Simulation summary

compound, symmetry, system, functional, remark, result, expt.
In4Ga2P5As, Pm, -, PBEsol+D3(BJ), -, calculated widest gap near the Fermi level 0.435 eV; calculated gap between filled and empty levels 0.435 eV, -
calcium platinum nickel nitride (Ca2PtNiN), P4/mmm, -, AM05, -, density of states within about 0.4 eV of the Fermi level 0.394 states/eV per atom, -
ilmenite-type TiSnO3, R-3, "2D sheet, 1L", HISS, -, calculated band gap 3.73 eV, "bulk TiSnO3 (R-3): band gap = 1.82 eV (powder, diffuse reflectance)"
Tl2Pb2Se3, C2/m, -, PET-MAD-S 1.6 (machine-learned potential), -, lowest optical phonon at the zone centre (negative if imaginary) 32.82 cm⁻¹, -
ScPd7Ge2, -, "(100) film, about 8 Å thick (on the ordered crystal's own axes), with Cu for the outermost Pd", DFT-HSE06, -, calculated band gap 0.00 eV, -
RbAgS3, C2/c, "(001) surface, 3.5 Å film", DFT-HSE06, -, surface energy 0.09 J/m², -
Pb7S2Se3Te2, P-1, "neutral lead vacancy defect (next to 1 S and 5 Se), 28-atom supercell, referenced to the pure elements", PET-OMAD-S (machine-learned potential), -, formation energy 1.61 eV, -
AlB5P5As, Pm, "neutral phosphorus vacancy defect (site 2 of 5), supercell of 24 atoms", DFT-PBEsol, "doubtful: the cell, or its vacuum, may be too small for this result", density of states within about 0.4 eV of the Fermi level 0.149 states/eV per atom, -